DFT results

Calculations on NaGeAs [P3m1, no. 156] with r2SCAN+D3(BJ) yield a mean atomic volume of 23.0 Å³ per atom.
With GGA-PBEsol, we obtain for antifluorite magnesium silicide (+1% equibiaxial strain in (110)) a mean atomic volume of 21.4 Å³ per atom. In experiments on unstrained Mg2Si (Fm-3m), the volume is 21.34 Å³/atom (diffraction).
Calculations on Al3SbSe2 [Immm, no. 71] (pressure: 0.5 GPa) with HSE yield a mean atomic volume of 20.8 Å³ per atom.
Calculations on Sc6Co3In2Ga [Cmmm] with GGA-PBEsol yield a mean atomic volume of 17.6 Å³ per atom.
Calculations on GeSi2 [Imma] (at 4 GPa) with PET-OMat-S (machine-learned potential) yield a mean atomic volume of 20.4 Å³ per atom.
With DFT-LDA, we obtain for Mg2SiGeSb4 [I-4] a mean atomic volume of 30.1 Å³ per atom.
With B3LYP, we obtain for Al2Cs2As2S [C2/m, no. 12] (pressure: 8 GPa) a mean atomic volume of 25.7 Å³ per atom.
With r2SCAN+D3(BJ), we obtain for Bi3SbS4Te2 [Cm] a mean atomic volume of 28.3 Å³ per atom.
Calculations on HfPt3S8 (hafnium platinum sulfide) [P-3m1, no. 164] with rVV10 yield a mean atomic volume of 20.1 Å³ per atom.
With r²SCAN, we obtain for copper gallium sulfide [P63/mmc, no. 194] a mean atomic volume of 19.2 Å³ per atom. As measured, CuGaS2 (I-42d) has a volume of 18.72 Å³/atom (diffraction).
With HSE06+D3(BJ), we obtain for Y2O2IBr [C2/m, no. 12] a mean atomic volume of 21.4 Å³ per atom.
With r2SCAN+D3(BJ), we obtain for CaZnSi (calcium zinc silicide) [P4/nmm, no. 129] a mean atomic volume of 20.0 Å³ per atom.
With MACE-MPA-0 (machine-learned potential), we obtain for Pd3Si2 (palladium silicide) [R-3m, no. 166] (+1.2% equibiaxial strain in (0001)) a mean atomic volume of 15.1 Å³ per atom.
With GGA-PBEsol, we obtain for NiIrGeSi [Pmc21, no. 26] a mean atomic volume of 13.7 Å³ per atom.
With r²SCAN, we obtain for the Sc-Y-Ag compound ScY3Ag2 [P4/mmm, no. 123] a mean atomic volume of 25.6 Å³ per atom.
With MS-PBEl, we obtain for the Sr-Au-Ga compound Sr2AuGa3 [P-6m2, no. 187] a mean atomic volume of 26.3 Å³ per atom.
Calculations on A15 Ta3Au [Pm-3n] with MACE-MPA-0 (machine-learned potential) yield a mean atomic volume of 17.4 Å³ per atom. Experiment gives it a volume of 17.78 Å³/atom (diffraction).
With SevenNet-l3i5 (machine-learned potential), we obtain for B4N2PAs [R3m, no. 160] (uniaxial [11-20] strain of +1.6%) a mean atomic volume of 8.7 Å³ per atom.
Calculations on SrCa2O3 [P-3m1] with MACE-MPA-0+D3(BJ) (machine-learned potential) yield a mean atomic volume of 14.8 Å³ per atom.
Calculations on ZnSiPAs [I212121] with HSE yield a mean atomic volume of 20.3 Å³ per atom.
With GGA-PBEsol, we obtain for Fr4ZnSb2 (francium zinc antimonide) [R-3m, no. 166] a mean atomic volume of 52.4 Å³ per atom.
With MACE-MPA-0 (machine-learned potential), we obtain for the Hf-Pt-Ni compound HfPt2Ni [P4/mmm, no. 123] a mean atomic volume of 15.3 Å³ per atom.
With vdW-DF3-opt1, we obtain for PbGaAlS4 (lead gallium aluminum sulfide) [P4/nbm, no. 125] a mean atomic volume of 22.8 Å³ per atom.
Calculations on Al5GaN5P [P3m1, no. 156] (+2% equibiaxial strain in (0001)) with MACE-MPA-0 (machine-learned potential) yield a mean atomic volume of 12.3 Å³ per atom.